Simulation summary

DFT-PBEsol predicts that In4PAs2Sb in P3m1 (P3m1 order with 30% unlike pairs) has a ΔEf of -0.13 eV per atom.
DFT-r2SCAN predicts that hexagonal K-Rb-Bi compound K3Rb3Bi2 in P-6m2 has a density of 3.375 g/cm^3, an average distance from each atom to its closest neighbor of 3.691 Å, an a of 6.334 Å, a c lattice constant of 11.21 Å and an average distance from the Rb site to the atoms in its nearest-neighbour shell of 3.922 Å.
PET-OMat-S (machine-learned potential) gives HgZn2STe2 in P3m1 a Hill-averaged shear modulus GH of 16.69 GPa, a Hill Young's modulus EH of 44.28 GPa, a c11 of 64.16 GPa, a c12 of 28.94 GPa, a c13 of 28.00 GPa and a c33 of 87.73 GPa.
MACE-MPA-0 (machine-learned potential) gives cubic Be-Re-Ga compound Be4ReGa in F-43m a ΔEf of -0.07 eV per atom.
Measurements on unstrained SrTiO3 (Pm-3m) find a volume of 11.91 Å³/atom (diffraction). rigid-ion Morse (force field) predicts that hexagonal strontium titanate in P6_3/mmc (biaxial ε∥ = +3.6%, (0001) plane) has an average volume per atom of 13.3 Å³/atom.
DFT-PBEsol gives orthorhombic FeAuOSe in Cmme (remark: doubtful: it includes the strain energy of another functional's geometry) a ΔEf of -0.26 eV per atom.
DFT-PBE predicts that MgZnSiGeO6 in R3 (+1.5% biaxial strain in the (0001) plane) has an electron effective mass m* of 0.31 m_e.
PET-OMat-S (machine-learned potential) gives orthorhombic titanium vanadium oxide TiVO4 in Cmmm an average volume per atom of 10.5 Å³/atom.
DFT (LDA) gives monoclinic zirconium tungsten titanium silicide Zr2WTiSi4 in Pm a N(E) within ~0.2 eV of EF of 0.524 states/eV per atom.
WC predicts that hexagonal mercury cadmium sulfide HgCdS2 in P6_3mc has an average volume per atom of 25.2 Å³/atom.
DFT (LDA) predicts that TaTe2 in R-3m (+3% uniaxial strain along [11-20], other dimensions held) has a N(E) within ~0.2 eV of EF of 0.653 states/eV per atom, a mean Fermi speed of 4.759 10⁵ m/s, a ΔE vs. the undeformed cell of 7.989 meV per atom and a longitudinal stress in uniaxial tension (+) or compression (−) of 3.184 GPa.
SevenNet-0 (machine-learned potential) predicts that tetragonal chromium molybdenum oxide CrMoO6 in P42_12 has a min. optical phonon freq. at Γ (imag. as negative) of -339.4 cm⁻¹.
DFT-PBEsol predicts that trigonal Zr2Si3C5 in P3m1 has a hole effective mass (harmonic mean over directions) of 0.427 m_e.
AM05 gives VCl in Fm-3m (remark: not the ground state) a ΔEf of 0.23 eV per atom.
DFT-PBE gives La2PtZnGe2 in P-6m2 a N(E) within ~0.2 eV of EF of 0.600 states/eV per atom.
B3LYP predicts that monoclinic aluminum tantalum niobium oxide Al2TaNbO8 in C2 has a calculated E_gap of 4.64 eV.
MACE-MPA-0 (machine-learned potential) predicts that cubic scandium cobalt zirconium oxide Sc2CoZrO6 in Fm-3m has an average volume per atom of 11.9 Å³/atom.
EAM (force field) gives hexagonal Ni-Pd compound NiPd in P-6m2 an average volume per atom of 13.3 Å³/atom.
CHGNet 0.3.0 (machine-learned potential) predicts that Ni15Al4Ge in P4/mmm (+0.75% shear strain between [110] and [001]) has a ΔE vs. the undeformed cell of 0.111 meV per atom and a σ_shear of 0.432 GPa.
DFT (LDA) predicts that cubic lithium lead iodide in Pm-3m has a K0 of 20 GPa.
DFT (LDA) gives orthorhombic SiPN3 in Amm2 (remark: without LO-TO splitting) a highest phonon wavenumber at q = 0 (without LO–TO splitting) of 1144 cm⁻¹.
DFT-PBE predicts that SnGeSi2O8 in Pm (at 7.5 GPa) has an electron effective mass m* of 0.34 m_e.
MACE-MPA-0 (machine-learned potential) gives CsCl-type OsHf ((111) plane strained biaxially by +2%, remaining dimensions unchanged) a min. optical phonon freq. at Γ (imag. as negative) of 117.1 cm⁻¹.
DFT-PBE predicts that orthorhombic ZrGe3O8 in Cmmm has a calculated lowest direct bandgap of 1.758 eV.
DFT (LDA) gives monoclinic yttrium scandium indium nitride YSc2InN4 in C2/m a ΔEf of -1.88 eV per atom.
DFT-PBEsol predicts that hexagonal zirconium nickel telluride Zr6NiTe2 in P-62m has a N(E) within ~0.2 eV of EF of 0.595 states/eV per atom.
DFT-r2SCAN predicts that rhombohedral potassium sodium manganese chloride K3NaMnCl6 in R-3c (AFM, alternating (0001) planes) (remark: doubtful: it includes the strain energy of another functional's geometry) has a total energy relative to the ferromagnetically initialized calculation of -0.21 meV per Mn atom.
DFT-PBE gives rhombohedral AlGaAsSb in R3m (remark: doubtful) a c44 of 28.41 GPa, a νH of 0.258, an empirical-model Hv of 4.565 GPa, a polycrystalline longitudinal sound velocity of 4.533 km s⁻¹, a transverse sound velocity vt of the polycrystalline aggregate of 2.590 km s⁻¹ and a Debye characteristic temperature from elastic data of 285.5 K.
DFT-r2SCAN predicts that rhombohedral lead cadmium sulfide Pb3CdS4 in R-3m has a calculated lowest direct bandgap of 0.892 eV.
When unstrained CuGaO2 (R-3m) is measured, the density is 6.034 g/cm³ (X-ray). DFT-PBEsol predicts that 2H delafossite copper gallium oxide (biaxial ε∥ = +3%, (0001) plane) has an a of 3.060 Å, a c lattice constant of 11.26 Å, a density of 6.014 g/cm^3, an average distance from each atom to its closest neighbor of 1.882 Å, a minimum first-shell coordination distance d_min of O of 1.836 Å and a longest O–X distance (X = first-shell neighbor) of 2.020 Å.
DFT-PBE predicts that CoCu in P-6m2 has a N(E) within ~0.2 eV of EF of 0.976 states/eV per atom, a mean Fermi speed of 3.214 10⁵ m/s, a spin polarization P close to the Fermi level of -65.12 % and a largest atomic spin magnetic moment of 1.654 μ_B.
DFT-r2SCAN predicts that rhombohedral silver zirconium tungsten oxide Ag2ZrWO6 in R-3 (remark: doubtful: it includes the strain energy of another functional's geometry) has a ΔEf of -2.07 eV per atom.